When VMo3Au2 (space group P1) (on the lattice of Nb3VAu2) is calculated with HSE, the calculated energy gap is 0.00 eV.
When magnesium hexafluorogermanate (MgGeF6) (space group P-31c) is calculated with SCAN, the calculated energy gap is 6.81 eV.
When BaPb3O4 (barium lead oxide) (space group P-62c) is calculated with HSE, the calculated energy gap is 2.92 eV.
When Bi2Sn3Sb6 (bismuth tin antimonide) (space group R3m) (pressurized to 0.5 GPa) is calculated with r²SCAN, the calculated energy gap is 0.00 eV.
When Li2NbVSe4 (space group P-6m2) is calculated with HSE, the calculated energy gap is 0.56 eV.
We ran HSE on LiRuO3 (lithium ruthenium oxide) (space group P2_1/m) and found that its calculated energy gap is 0.00 eV.
When SnPbSe2 (tin lead selenide) (space group P4/mmm) is calculated with GGA-PBEsol, the calculated energy gap is 0.00 eV.
We ran GGA-PBEsol on A15 trivanadium silicide (space group Pm-3n) (uniaxial strain ε = -1.5% along [111]) and found that its calculated energy gap is 0.00 eV. As measured, unstrained V3Si (Pm-3n) has a band gap of 0 eV (a metal, no gap).
When C10H8I2N2Pt (space group C2/c) (at 2 GPa) is calculated with LDA, the calculated energy gap is 1.42 eV.
We ran TPSS on platinum monogermanide (PtGe) (space group P6_3/mmc) (using the ZrGe cell parameters) and found that its calculated energy gap is 0.00 eV. In the lab, unstrained PtGe (Pnma) shows a band gap of 0 eV (a metal, no gap).
We ran HSE on Rb5RhTeO2 (space group P4/mmm) (using the Rb5RhSeO2 cell parameters) and found that its calculated energy gap is 2.53 eV.
When intermetallic PdGa5 (space group I4/mcm) is calculated with vdW-DF-cx, the calculated energy gap is 0.00 eV. In experiments on PdGa5 (I4/mcm), the band gap is 0 eV (a metal, no gap).
When BiF3 (space group Cmcm) is calculated with HSE06+D3, the calculated energy gap is 6.40 eV.
We ran GGA-PBEsol on intermetallic Y2ZrIr3 (space group P4/mmm) and found that its calculated energy gap is 0.00 eV.
We ran HSE on Cs2Rb2TeSe (space group P2_1/m) and found that its calculated energy gap is 2.63 eV.
When intermetallic Sc2PtCu2 (space group I4/mmm) (uniaxial ε_[110] = -2.4%, ε⊥ = 0) is calculated with HSE, the calculated energy gap is 0.00 eV.
We ran DSH on C23H12F3NO6Te4 (space group P-1) and found that its calculated energy gap is 2.11 eV.
We ran LDA on intermetallic YPb2 (space group Cmcm) and found that its calculated energy gap is 0.00 eV.
We ran GAM on Hg5ZnS4TeSe (space group Pm) (pressurized to 1 GPa) and found that its calculated energy gap is 0.00 eV.
We ran GGA-PBEsol on AuSnSb (space group P4/nmm) and found that its calculated energy gap is 0.00 eV.
We ran HSE on Ga3PAs2 (space group C2/c) and found that its calculated energy gap is 0.00 eV.
We ran HSE on ZrNbAg12Sb2 (space group I4/mmm) (on the lattice of ZrNbPd12Sb2) and found that its calculated energy gap is 0.00 eV.
We ran HISS on A15 Cr3Rh (-0.5% (001) biaxial strain) and found that its calculated energy gap is 0.00 eV. In the lab, unstrained Cr3Rh (A15, Pm-3n) shows a band gap of 0 eV (a metal, no gap).
When CH7P7O4 (space group Pc) (pressurized to 1.5 GPa) is calculated with LDA, the calculated energy gap is 1.13 eV.
We ran HSE on GePb8C3 (space group P3m1) (+1% (0001) biaxial strain) and found that its calculated energy gap is 0.00 eV.
We ran GGA-PBEsol on In5N4P (space group R3m) (uniaxial strain ε = +1% along [11-20]) and found that its calculated energy gap is 0.00 eV.
We ran GLLB-SC on WAlO4 (tungsten aluminum oxide) (space group C2/m) ((001)-plane biaxial strain: +2.4%, cell clamped out of plane) and found that its calculated energy gap is 1.91 eV.
We ran HSE on SrPbCu4O6 (strontium lead copper oxide) (space group C2/m) (uniaxial strain ε = -3% along [100]) and found that its calculated energy gap is 0.00 eV.
We ran SCAN+rVV10 on AgCr4MnSe8 (silver chromium manganese selenide) (space group F-43m) and found that its calculated energy gap is 0.00 eV.
We ran GGA-PBEsol on intermetallic Y5CuIn4 (space group P4/mmm) and found that its calculated energy gap is 0.00 eV.
We ran HSE06+D3 on C14H14Cl2N2OCd (space group P-1) and found that its calculated energy gap is 2.88 eV.
When intermetallic Zr4RhCu (space group Cmmm) is calculated with GGA-PBEsol, the calculated energy gap is 0.00 eV.